Computed values

zincite (ZnO), (10-10) slab, 11.2 Å slab
functional: HSE06@PBE
calculated smallest direct gap: 2.567 eV
experimental value: bulk ZnO (P63mc): band gap = 3.44 eV

CsHClF (Ima2)
functional: hybrid DFT (HSE06)
calculated smallest direct gap: 6.633 eV

monoclinic NaOH
functional: DFT-PBEsol
calculated smallest direct gap: 3.012 eV

SiO2 (P21), (100) surface, 4.3 Å film
functional: DFT (r2SCAN)
calculated smallest direct gap: 6.405 eV
experimental value: bulk SiO2 (P42/mnm): optical gap = 8.75 eV (single crystal, 290 K, optical absorption threshold)

zinc-blende CdTe, (110) slab, 4.7 Å slab
functional: PBE0@PBE
calculated smallest direct gap: 3.356 eV
experimental value: bulk CdTe (zinc blende, F-43m): band gap = 1.5 eV

In5P3As2 (I-4m2)
functional: TPSS
remark: doubtful: the gap is so narrow that the bands may be crossed or inverted
calculated smallest direct gap: 0.126 eV
experimental value: In5P3As2 (alloy, F-43m): band gap = 0.93 eV (film, 4 K, photoluminescence)

akimotoite (MgSiO3), (11-20) slab, 9.4 Å slab
functional: HSE06@PBE
calculated smallest direct gap: 5.588 eV
experimental value: bulk MgSiO3 (enstatite, Pbca): band gap = 8.8 eV (300 K, normal-incidence specular reflectance)

wurtzite GaSb, (11-20) slab, 4.3 Å slab
functional: PBE+D3(BJ)
calculated smallest direct gap: 1.344 eV
experimental value: GaSb (P63mc): band gap = 0.84 eV (nanostructure, monochromated valence EELS onset)

Cs2BrCl (R-3m), (11-20) slab, 5.0 Å slab
functional: HSE06@PBE
calculated smallest direct gap: 5.272 eV

In2AlAs2Sb (Imm2), (100) surface, 8.7 Å film
functional: DFT (r2SCAN)
calculated smallest direct gap: 1.267 eV

HgCd2ZnO4 (P3m1), (11-20) slab, 8.7 Å slab
functional: vdW-DF2
calculated smallest direct gap: 0.662 eV

CdI2-type GeI2, two-dimensional crystal, 1-layer slab
functional: rev-vdW-DF2
calculated smallest direct gap: 2.508 eV
experimental value: bulk GeI2 (P-3m1): band gap = 2.59 eV (optical measurement)

Pt4SeS7 (P3m1), sheet, 1 layer
functional: DFT (LDA)
calculated smallest direct gap: 1.785 eV

SnGeSb4Te8 (P2/m), sheet, 1 layer
functional: HSE06@PBE
calculated smallest direct gap: 1.016 eV

rutile HfO2 (P42/mnm), (110) slab, 10.1 Å slab
functional: DFT (LDA)
calculated smallest direct gap: 2.883 eV
experimental value: bulk HfO2 (monoclinic, P21/c): smallest direct gap = 5.61 eV (powder, 300 K, diffuse reflectance)

Ga3AlN4 (P3m1)
functional: DFT-PBE
calculated smallest direct gap: 2.143 eV
experimental value: Ga3AlN4 (alloy, P63mc): band gap = 3.95 eV (film, 106 nm, 300 K, spectroscopic ellipsometry)

InAlO3 (P63/mmc), (10-10) surface, 11.3 Å film
functional: DFT-PBE
calculated smallest direct gap: 1.467 eV

Pb3Sn2SSe4 (R3m), (11-20) surface, 8.5 Å film
functional: DFT (r2SCAN)
calculated smallest direct gap: 1.253 eV

Ga2AlAs3 (P3m1)
functional: PBE+D3
calculated smallest direct gap: 0.697 eV

Janus SnSSe (P3m1), sheet, 1 layer
functional: HSE06@PBE
calculated smallest direct gap: 2.097 eV

Pb5SSe4 (I4/mmm), (110) slab, 12.1 Å slab
functional: RPBE
calculated smallest direct gap: 0.998 eV

InGaAlP3 (P3m1), (11-20) slab, 5.9 Å slab
functional: DFT-PBE
calculated smallest direct gap: 0.666 eV

SnSiO4 (C2221), (110) slab, 15.4 Å slab
functional: DFT-PBEsol
calculated smallest direct gap: 2.799 eV

Bi3SbSeTe5 (Cm), two-dimensional crystal, 2-layer-thick film
functional: hybrid DFT (HSE06)
calculated smallest direct gap: 0.807 eV

orthorhombic MoO3, two-dimensional crystal, 1-layer slab
functional: DFT-PBE
calculated smallest direct gap: 2.551 eV
experimental value: MoO3 (orthorhombic alpha-MoO3, Pnma): smallest direct gap = 3.2 eV (nanostructure, diffuse reflectance spectroscopy)

cubic AlP, (110) slab, 7.7 Å slab
functional: PBE+D3
calculated smallest direct gap: 1.784 eV
experimental value: bulk AlP (F-43m): smallest direct gap = 3.62 eV

InGaP2 (P3m1)
functional: DFT (r2SCAN)
calculated smallest direct gap: 1.095 eV
experimental value: Ga0.5In0.5P (alloy, F-43m): band gap = 1.9 eV (298 K, direct, random alloy (disordered Ga/In))

cubic diamond (C)
functional: hybrid DFT (HSE06)
calculated smallest direct gap: 7.008 eV
experimental value: smallest direct gap = 7.3 eV (diamond, 298 K)

beta-Ga2O3 (C2/m)
functional: DFT (r2SCAN)
calculated smallest direct gap: 2.983 eV
experimental value: smallest direct gap = 4.9 eV (β, ARPES)

SiGe (P-3m1), (11-20) surface, 9.9 Å film, hydrogen-capped
functional: hybrid DFT (HSE06)
calculated smallest direct gap: 2.009 eV

Al5InAs6 (Cm), (010) slab, 12.2 Å slab
functional: DFT-PBE
calculated smallest direct gap: 1.536 eV

α-Li2O, (110) slab, 13.1 Å slab
functional: PBEsol+D3
calculated smallest direct gap: 3.481 eV